{"formula": "Ru2B3", "sg": "P63/mmc", "case": "Hf substituting for Ru, 1 in 16", "xc": "MACE-MPA-0 (machine-learned potential)", "ΔE_sub [eV]": 0.03}
{"formula": "In3GaS4", "sg": "Pm", "case": "neutral indium vacancy (V_In) (site 1 of 3), 32 atoms per supercell", "xc": "TASK", "net spin magnetization integrated over the cell [Bohr magnetons]": 1, "largest local magnetic moment (spin contribution) [Bohr magnetons]": 0.412}
{"formula": "PdSnSe4", "sg": "P2/m", "xc": "r2SCAN+rVV10", "calculated band gap [eV]": 0.00}
{"formula": "Ta2Ni3(100) surface", "sg": "P4/nmm", "case": "9.4 Å slab", "xc": "r2SCAN", "calculated band gap [eV]": 0.00}
{"formula": "BaLaNiRuO6", "sg": "I-4", "case": "gallium substitutional on ruthenium (Ga_Ru), 1 of 4 replaced", "xc": "r2SCAN+rVV10", "net spin magnetization integrated over the cell [Bohr magnetons]": 15, "largest local magnetic moment (spin contribution) [Bohr magnetons]": 1.761}
{"formula": "Ge7S3Se4", "sg": "Cm", "case": "neutral sulfur vacancy (V_S) (site 1 of 3), 42-atom cell, chemical potentials of the pure elements", "xc": "PBEsol", "E_f [eV]": 2.39}
{"formula": "Au5Ga2Sn2", "sg": "P-1", "xc": "PET-MAD-S 1.6 (machine-learned potential)", "volume per atom [Å³/atom]": 20.3}
{"formula": "YAgS2(100) surface", "sg": "C2", "case": "16.6 Å slab", "xc": "HSE06", "calculated smallest direct gap [eV]": 2.569}
{"formula": "Cu3Zn", "sg": "I4/mmm", "case": "silver substitutional on copper (Ag_Cu) (site 2 of 2), 1 of 24 replaced", "xc": "HSE06", "ΔE_sub [eV]": 0.31}
{"formula": "NiFe", "sg": "I4_1/amd", "xc": "PBEsol+SOC", "magnetic moment [μB/atom]": 1.66, "measured": "Fe0.5Ni0.5 (alloy, Fm-3m): saturation moment per atom = 1.69 μB (experimental value quoted from Swartzendruber et al.)"}
{"formula": "AgCu4AuSn2", "sg": "Amm2", "xc": "BEEF-vdW", "DOS near EF (about ±0.4 eV) [states/eV per atom]": 0.263}
{"formula": "KGeO6I", "sg": "P312", "xc": "LDA", "remark": "doubtful: it includes the strain energy of another functional's geometry", "ΔEf [eV/atom]": -1.29}
{"formula": "CaMg5P4", "sg": "P-3m1", "xc": "HSE06", "calculated maximum bandgap in the neighbourhood of the Fermi energy [eV]": 1.964, "calculated highest occupied to lowest unoccupied eigenvalue gap [eV]": 1.964}
{"formula": "Fe7InN2", "sg": "Fm-3m", "xc": "PBEsol", "volume per atom [Å³/atom]": 10.6}
{"formula": "As2O3", "sg": "P2_1", "case": "2D sheet, 2-layer-thick film", "xc": "HSE06+D3", "mean nearest-neighbour distance [Å]": 1.782, "thickness between the outermost atoms [Å]": 6.798, "mean spacing of neighbouring layers [Å]": 4.583}
{"formula": "Fe2Co2Ni", "sg": "I4mm", "xc": "PET-OMat-S (machine-learned potential)", "shear modulus (VRH average) [GPa]": 50.81, "aggregate Young's modulus Y (VRH) [GPa]": 137.1, "C11 [GPa]": 272.0, "C12 [GPa]": 56.58, "C13 [GPa]": 124.9, "C33 [GPa]": 207.2}
{"formula": "Pd", "sg": "Fm-3m", "case": "(311) surface, 10.5 Å film", "xc": "HSE06", "DOS near EF (about ±0.2 eV) [states/eV per atom]": 1.112}
{"formula": "ScBiSb2Se6", "sg": "Cm", "case": "2D sheet, 2-layer-thick film", "xc": "rVV10", "me* [m_0]": 0.23}
{"formula": "SrAu2SiSe4(100) surface", "sg": "I222", "case": "6.6 Å slab", "xc": "r2SCAN", "surface formation energy [J/m^2]": 0.34}
{"formula": "Ca2MgPt4Al3", "sg": "P-4m2", "case": "silver substitutional on magnesium (Ag_Mg), 1 of 4 replaced", "xc": "HSE06", "ΔE_sub [eV]": 1.04}
{"formula": "Au4Cu3In", "sg": "C2/m", "xc": "BEEF-vdW", "DOS near EF (about ±0.4 eV) [states/eV per atom]": 0.301}
{"formula": "La2ZrTiO7", "sg": "Imma", "case": "neutral antisite lanthanum on the zirconium sublattice (La_Zr), 44 atoms per supercell", "xc": "r2SCANh", "remark": "doubtful: the k-points may have missed a band edge, or a crossing of bands", "calculated highest occupied to lowest unoccupied eigenvalue gap [eV]": 0.265}
{"formula": "Cr3Ge", "sg": "Pm-3n", "xc": "SCAN+rVV10", "DOS near EF (about ±0.4 eV) [states/eV per atom]": 0.724}
{"formula": "Ti12AgZn3", "sg": "P4/mmm", "case": "Cu substituting for Zn (site 2 of 2), 1 in 6", "xc": "r2SCAN", "lattice parameter a [Å]": 4.011, "cell length c [Å]": 16.10, "average nearest-neighbor distance at the 12-coordinate dopant site [Å]": 2.817, "change in cell volume per atom [%]": -0.384}
{"formula": "Cu3Au-type PtCu3", "case": "molybdenum substitutional on platinum (Mo_Pt), 1 of 8 replaced", "xc": "r2SCAN", "ΔE_sub [eV]": 2.54}
{"formula": "PtPd2Ag6(100) surface", "sg": "C2/m", "case": "4.2 Å slab", "xc": "HSE06", "remark": "doubtful: it includes the strain energy of another functional's geometry", "surface formation energy [J/m^2]": 1.12}
{"formula": "TiZn3", "sg": "P6_3/mmc", "xc": "PBEsol+DMFT", "largest screened d-shell local moment in the paramagnetic phase [Bohr magnetons]": 0.235, "largest instantaneous d-shell moment m_inst [Bohr magnetons]": 1.810, "quasiparticle mass enhancement": 1.210}
{"formula": "HfZr2CoNi2Al3", "sg": "Amm2", "xc": "SevenNet-0 (machine-learned potential)", "remark": "doubtful: it relaxed to a cell whose proportions differ from the given one's by over 8%", "bulk elastic modulus [GPa]": 120}
{"formula": "RaCoN3(010) surface", "sg": "C2/m", "case": "4.5 Å slab", "xc": "HISS", "EA [eV]": 1.56}
{"formula": "Fe5Si(11-20) surface", "sg": "P-3m1", "case": "3.9 Å slab", "xc": "HSE06", "remark": "doubtful: it includes the strain energy of another functional's geometry", "surface formation energy [J/m^2]": 1.93}
{"formula": "orthorhombic CaTiO3", "sg": "Pnma", "case": "(001) surface, 5.3 Å film", "xc": "LDA", "remark": "doubtful: it includes the strain energy of another functional's geometry", "surface formation energy [J/m^2]": 1.27}
{"formula": "Nb2Mo(001) surface", "sg": "I4/mmm", "case": "14.6 Å slab", "xc": "r2SCAN", "surface formation energy [J/m^2]": 2.65}